Simulation summary

* Zr4V2CN5 (space group P3m1): HSE06 calculated bandgap energy 0.00 eV
* GaAl3Sb3As (space group Pmm2): PET-MAD-S 1.6 (machine-learned potential) (remark: without LO-TO splitting) highest phonon wavenumber at q = 0 (without LO–TO splitting) 345 1/cm
* TiSiO4 (space group F-43m), +3% biaxial strain in the (001) plane, other dimensions held: WC strain energy 25.73 meV/atom, ⟨σ∥⟩ (tension positive) 6.520 GPa
* Sr3CaSiGeO8 (space group C2): HISS (remark: doubtful) harmonic average of the effective mass of holes over crystal directions 2.160 m₀
* cubic monostrontium ruthenate (space group Pm-3m): HSE06 (remark: doubtful: the run may have ended in a false, metastable or unconverged electronic or spin state) calculated bandgap energy 0.00 eV; vs measured: SrRuO3 (Pnma): band gap 0 eV (a metal, no gap)
* Ag2Tl (space group Cm): WC (remark: doubtful: it includes the strain energy of another functional's geometry) formation enthalpy 0.13 eV atom⁻¹
* ordered Zr0.5Ti0.5Si (space group Pmc2_1): r2SCAN formation enthalpy -0.85 eV atom⁻¹
* AlSb (space group P42/mnm), -1% uniaxial strain along [110]: r2SCAN cell volume per atom 30.9 Å³ per atom; vs measured: unstrained AlSb (F-43m): volume 28.86 Å³/atom (diffraction)
* TaNO (space group I41md), +1.5% biaxial strain in the (001) plane: PBEsol lowest zone-center optical phonon frequency (negative if imaginary) 81.54 1/cm, mean high-frequency relative permittivity 7.610, static refractive index n(0) averaged over directions 2.759
* RbLi2InBr5Cl (space group P1), at 2 GPa: WC cell volume per atom 27.6 Å³ per atom
* Ge5SSeTe3 (space group Cm), biaxially strained by +2% in the (001) plane: HSE06 calculated bandgap energy 0.64 eV
* RuS2 (ruthenium disulphide) (space group P4_2/mnm): GAM electronic density of states near the Fermi level (within about 0.2 eV) 0.449 states/eV per atom
* Nb3MoAl2C2 (space group P3m1): PET-OMAD-S (machine-learned potential) elastic stiffness constant C44 132.7 GPa, ν (Hill average) 0.229, polycrystalline longitudinal sound velocity 6.854 km s⁻¹, vt (polycrystal) 4.066 km s⁻¹, elastic-constant Debye temperature TD 556.2 K
* Ge3Si (space group P-4m2), +3% uniaxial strain along [001], other dimensions held: PBEsol (remark: doubtful: the gap is so narrow that the bands may be crossed or inverted) calculated bandgap energy 0.02 eV
* KCaBN2 (space group I-4m2): HSE06 density ρ 1.890 g/cm3, mean NN distance 1.831 Å, unit-cell parameter a 4.788 Å, lattice parameter c 9.046 Å, average distance from the K site to its 4 nearest neighbors 2.564 Å
* LiCu3TiTe4 (space group P-43m): WC bulk elastic modulus 53 GPa
* Ti2Ag (space group I4/mmm), -1% axial strain in the [100] direction: PBEsol electronic density of states near the Fermi level (within about 0.2 eV) 0.771 states/eV per atom, mean Fermi velocity ⟨vF⟩ 3.133 10⁵ m/s, strain energy 0.610 meV/atom, uniaxial stress (+ tensile, − compressive) -0.941 GPa
* HfNbZnIn (space group P4mm): HSE03 elastic-constant Debye temperature TD 308.1 K
* Mo3Nb3Pt2 (space group R32): r2SCAN calculated bandgap energy 0.00 eV
* K2CaCdSb2 (space group P-4m2), +1.2% axial strain in the [100] direction: AM05 cell volume per atom 34.5 Å³ per atom
* In5AlSb6 (space group R3): PBE0 calculated minimum direct band gap 1.191 eV
* In3AlGa2P5Bi (space group Cm): r2SCAN (remark: doubtful: the gap is so narrow that the bands may be inverted) harmonic average of the effective mass of holes over crystal directions 0.092 m₀
* Ag4Ti2SeSTe4 (space group Cm): PBEsol (remark: doubtful: the cell and its end members may not have kept one structure) excess enthalpy over a mechanical mixture of Cmc21 Ag2TiSeTe2 and Cmc21 Ag2TiSTe2 41.63 meV/atom
* AlInGa2As3Sb (space group Amm2): PBEsol cell volume per atom 25.5 Å³ per atom
* Sr6S5Se (space group C2/m): PBEsol (remark: doubtful) me* 0.40 m₀
* ordered SrS0.25Se0.75 (space group P4/mmm): LDA formation enthalpy -2.16 eV atom⁻¹
* Ba2TiGeO6 (space group Fm-3m), on the lattice of Sr2TiGeO6: LDA calculated bandgap energy 3.03 eV
* SrAgPO4 (space group I-4), on the lattice of CaAgPO4: r2SCAN lowest zone-center optical phonon frequency (negative if imaginary) -83.43 1/cm, mean high-frequency relative permittivity 2.680, static refractive index n(0) averaged over directions 1.637, extraordinary minus ordinary refractive index -0.017
* Sc4Rh4TeS3 (space group P-43m): PET-OMat-S (machine-learned potential) formation enthalpy -0.96 eV atom⁻¹
* ZnHgSeTe (space group P3m1), biaxially strained by -1.5% in the (001) plane: PET-OMAD-S (machine-learned potential) cell volume per atom 27.8 Å³ per atom
* InGaSTe (space group P3m1): vdW-DF3-opt1 cell volume per atom 27.8 Å³ per atom
* Ta3B2S (space group P63/mmc): PBEsol elastic stiffness constant C33 365.1 GPa, elastic stiffness constant C44 175.9 GPa, ν (Hill average) 0.241, polycrystalline longitudinal sound velocity 5.697 km s⁻¹, vt (polycrystal) 3.328 km s⁻¹, elastic-constant Debye temperature TD 466.5 K